DFT results

r2SCAN run on Mo4IrRhCu2 (P4/mmm), -1.5% biaxial strain in the (001) plane finished: average volume per atom = 13.9 A^3/atom
MACE-MPA-0 (machine-learned potential) run on niobium nickel germanide (NbNi6Ge6) (P6/mmm) finished: Hill shear modulus = 68.85 GPa, E_Hill = 180.0 GPa, elastic constant C11 = 236.3 GPa, elastic constant C12 = 111.8 GPa, elastic constant C13 = 94.05 GPa, elastic constant C33 = 339.0 GPa
PET-OMat-S+D3(BJ) (machine-learned potential) run on lithium niobium ruthenium silicide (LiNbRuSi) (F-43m) finished: average volume per atom = 13.4 A^3/atom
PBEsol run on intermetallic YbPd5Al2 (I4/mmm) finished: crystallographic density D_x = 10.28 g/cc, mean distance to the closest neighbouring atom = 2.631 Å, unit-cell parameter a = 4.090 Å, lattice parameter c = 14.66 Å, avg. NN distance at the Yb site (12 neighbors) = 2.925 Å [expt.: a = 4.087, c = 14.592 Å (polycrystal, Guinier powder X-ray diffraction)]
r2SCAN run on YSc4N5 (R-3m) finished: electron effective mass m* = 0.23 m₀
r2SCAN run on C4H14Br2CoN2O6 (P2_1/c) (remark: without LO-TO splitting) finished: maximum zone-center phonon frequency (no LO-TO splitting) = 3600 cm⁻¹
evGW0@PBEsol run on barium palladium sulfide (BaPd2S4) (P2_1/m) finished: calculated minimum direct band gap = 1.799 eV
rev-vdW-DF2 run on ordered Sn0.8Si0.2S0.8Se1.2 (P3m1) (remark: doubtful: the gap is so narrow that the bands may be inverted) finished: electron effective mass m* = 0.49 m₀
r2SCAN+D3(BJ)+SOC run on intermetallic Ta5W3 (Im-3m) finished: average volume per atom = 16.9 A^3/atom
PBEsol run on niobium tantalum nitride (Nb2TaN3) (I4/mmm), on the lattice of Nb2VN3 finished: calculated E_gap = 0.00 eV
r2SCAN run on ordered Sn0.5Si3.5C (Cm), -0.8% biaxial strain in the (001) plane finished: first-shell Si bond distance (max.) = 2.536 Å, ε_zz (z normal to the (001) plane) = 0.454 %
PBEsol run on Ga4 La2 N1 O1 Si4 (P4/mmm) finished: electronic density of states near the Fermi level (within about 0.4 eV) = 0.467 states/eV per atom